With GGA-PBEsol, we obtain for L10 GaMn [P4/mmm] (spins alternating (110) planes) a density of 7.911 g/cm³ and a mean distance to the nearest neighbour of 2.631 Å. With r2SCAN meta-GGA, we obtain for tetragonal ordered W0.5Mo0.5Se3 [P4mm] a density of 4.490 g/cm³, a mean distance to the nearest neighbour of 2.337 Å, a lattice constant a of 6.653 Å, a lattice constant c of 6.296 Å and a mean distance from the Se site to its first shell of neighbours of 2.401 Å. Calculations on In4S3Te3 [C2/m] with r²SCAN+rVV10 yield a density of 5.598 g/cm³, a mean distance to the nearest neighbour of 2.667 Å, a lattice constant a of 19.98 Å, a lattice constant b of 3.965 Å, a lattice constant c of 7.063 Å and a β of the conventional cell of 95.95 °. With GGA-PBE, we obtain for Ag3Bi2 [P-3m1] a density of 9.863 g/cm³ and a lattice constant c of 6.339 Å. Calculations on orthorhombic In2O3Te [Pma2] with rVV10 yield a density of 5.162 g/cm³, a mean distance to the nearest neighbour of 2.106 Å, a lattice constant a of 10.97 Å, a lattice constant b of 6.503 Å, a lattice constant c of 3.655 Å and a mean distance from the In site to its first shell of neighbours of 2.453 Å. With GGA-PBE, we obtain for trigonal AlGaNSb [P3m1] a density of 5.232 g/cm³, a mean distance to the nearest neighbour of 2.237 Å, a lattice constant a of 3.156 Å, a lattice constant c of 25.65 Å and a mean distance from the Sb site to its 4 nearest neighbours of 3.072 Å. Calculations on cubic CuO3W [Pm-3m] with GGA-PBEsol yield a density of 8.525 g/cm³, a mean distance to the nearest neighbour of 2.090 Å, a lattice constant a of 3.861 Å and a mean distance from the Cu site to its 12 nearest neighbours of 2.730 Å. Calculations on trigonal BiGe2SbSe5 [P3m1] with rev-vdW-DF2 yield a density of 6.197 g/cm³, a mean distance to the nearest neighbour of 2.772 Å, a lattice constant a of 4.012 Å, a lattice constant c of 16.75 Å and a mean distance from the Sb site to its 6 nearest neighbours of 2.907 Å. With GGA-PBEsol, we obtain for delafossite CoO2Pd [R-3m] a density of 8.133 g/cm³, a mean distance to the nearest neighbour of 1.909 Å, a lattice constant a of 2.814 Å and a mean distance from the Pd site to its 2 nearest neighbours of 1.983 Å. Experimentally, it has a = 2.831, c = 17.746 Å (delafossite 3R, hexagonal setting, powder X-ray diffraction). Calculations on tetragonal F4GaNa [I-4m2] with GGA-PBE yield a density of 3.306 g/cm³, a mean distance to the nearest neighbour of 1.938 Å, a lattice constant a of 7.157 Å, a lattice constant c of 3.308 Å and a mean distance from the Na site to its 8 nearest neighbours of 2.575 Å. With GGA-PBE, we obtain for monoclinic AlGaPSb [Pm] a density of 4.123 g/cm³, a mean distance to the nearest neighbour of 2.467 Å, a lattice constant a of 6.797 Å, a lattice constant b of 4.126 Å, a lattice constant c of 7.164 Å and a β of the conventional cell of 90.02 °. Calculations on In2MgHfSe4 [P-3m1] with GGA-PBEsol yield a density of 5.876 g/cm³, a mean distance to the nearest neighbour of 2.653 Å, a lattice constant a of 3.647 Å, a lattice constant c of 18.36 Å and a mean distance from the In site to its 2 nearest neighbours of 2.998 Å.